Calculated properties

[LDA] FeSn2 in Fmmm, orthorhombic: density of electronic states g(E) within roughly 0.4 eV on either side of the Fermi level = 0.536 states/eV per atom, largest local magnetic moment (spin contribution) = 1.942 μ_B; vs expt.: FeSn2 (C16 (CuAl2 type), I4/mcm): ordered moment = 1.64 μB (for Fe, 5 K)
[PBEsol] BaGa2Ir in P63/mmc, hexagonal: ΔHf = -0.49 eV per atom
[PET-OMat-S (machine-learned potential)] BaIrAlO6 in P312, neutral Ba interstitial, 54-atom cell, from the pure elements: E_form = -3.71 eV
[PBEsol] CsMgTe2Tl in C2/m, monoclinic: conduction-band effective mass = 0.61 m₀
[LDA] Al4PdPt3Sr2 in P-4m2, tetragonal, neutral Al_Pt center (4-fold site), supercell of 30 atoms: density of electronic states g(E) within roughly 0.4 eV on either side of the Fermi level = 0.500 states/eV per atom
[WC] CdIrSn2 in Cmcm, orthorhombic: density of electronic states g(E) within roughly 0.4 eV on either side of the Fermi level = 0.346 states/eV per atom
[HSE06] B2Fe2NbTa in Amm2, orthorhombic, Ru_Fe center (next to 1 B, 4 Fe, 1 Nb and 4 Ta), 1 of 10 replaced: density of electronic states g(E) within roughly 0.4 eV on either side of the Fermi level = 0.249 states/eV per atom, spin polarisation near the Fermi level = -6.99 %, total magnetization of the cell = 22.17 μ_B, largest local magnetic moment (spin contribution) = 3.108 μ_B
[r2SCAN+rVV10] In6AlP6As in P1, Si substituting for P (site 4 of 6), 1 in 12: ΔE_sub = 2.16 eV
[r²SCAN] CaCu2O3 in Pmmn, orthorhombic, Sb_Ca center, 1 of 8 replaced (remark: doubtful): ΔE_sub = 4.83 eV
[PBEsol+DMFT] Co4Rh3Ru5 in P3m1, trigonal, Ni_Co center (next to 6 Co, 3 Rh and 3 Ru), Ni doping level: 25%: highest long-lived on-site d-electron moment in the paramagnetic (PM) phase = 0.940 μ_B, largest instantaneous d-electron local moment = 1.696 μ_B
[r²SCAN] spinel MgS4Sc2: ΔHf = -2.07 eV per atom
[PBEsol+D3(BJ)] BrClSr in P4/nmm, tetragonal, neutral Br_i center, supercell of 24 atoms: total magnetization of the cell = 0.994 μ_B, largest local magnetic moment (spin contribution) = 0.280 μ_B
[PBEsol] La3CoAl3Sn2 in P31m, neutral La vacancy, 27-atom cell, from the pure elements: E_form = 3.36 eV
[HSE06] CuC4N2H4Cl2, two-dimensional structure: electron affinity = 3.81 eV
[HSE06] Mg2O4Si in Fddd, orthorhombic, (010) face, 7.0 Å slab: electron affinity = 3.23 eV
[vdW-DF-C09] PdSe6Ta2 in C2/m, monoclinic, neutral V_Pd center, 45-site supercell, all Δμ = 0 relative to the elemental phases (remark: doubtful: it includes the strain energy of another functional's geometry): E_form = 2.00 eV
[MS2] Ag2HgSnS2Se2 in C2, Br substituting for S, 1 in 8 (remark: doubtful: it includes the strain energy of another functional's geometry): ΔE_sub = 0.23 eV
[PET-OMat-S (machine-learned potential)] AgGa5Mg4 in P4/mmm, tetragonal: ΔHf = -0.11 eV per atom
[BLYP] AgSe5Sn4 in I4/m, tetragonal: density of electronic states g(E) within roughly 0.2 eV on either side of the Fermi level = 0.340 states/eV per atom
[HSE06] Al4As3InP2 in I-4m2, tetragonal, Cd_In center, 1 of 5 replaced: ΔE_sub = 1.23 eV
[MACE-MPA-0 (machine-learned potential)] Al3HfNiRh2Zr2 in Amm2, orthorhombic, (010) face, 18.2 Å slab: surface energy σ = 1.83 J/m^2
[PBEsol] GaAl2As3 in P63mc, (10-10) surface, 6.9 Å film: computed band gap Eg = 1.27 eV
[HSE06] CaCuY2 in P4/mmm, tetragonal, (110) face, 9.9 Å slab: work function Φ = 2.94 eV
[PBEsol] Ga2Pt3Sr in P6/mmm, hexagonal, neutral V_Ga center, 36-site supercell, all Δμ = 0 relative to the elemental phases: E_form = 2.12 eV
[r²SCAN] Fe2MnNi3 in C2/m, monoclinic: closest atom–atom distance = 2.484 angstrom
[PET-OMat-S (machine-learned potential)] BaCINO in Pnma, orthorhombic, As_C center, 1 of 8 replaced: ΔE_sub = 3.00 eV
[WC] CrNi3Pt in C2/m, monoclinic, (100) face, 12.7 Å slab: work function Φ = 4.10 eV
[MS1] BaAu3Si in I4mm, Pt substituting for Au (9-fold site), 1 in 15: density of electronic states g(E) within roughly 0.4 eV on either side of the Fermi level = 0.405 states/eV per atom
[HSE06] UPt3 in P63/mmc, (0001) surface, 5.0 Å film: computed band gap Eg = 0.00 eV; vs expt.: bulk UPt3 (P63/mmc): band gap = 0 eV (a metal, no gap)
[PBEsol] HfZrCuSi4 in Cmcm: ΘD (elastic) = 512.8 K
[r²SCAN] AgPt4 in R-3m, rhombohedral: density of electronic states g(E) within roughly 0.2 eV on either side of the Fermi level = 1.264 states/eV per atom
[PET-OMat-S (machine-learned potential)] RuPt in R-3m, (11-20) surface, 5.4 Å film: surface energy σ = 2.33 J/m^2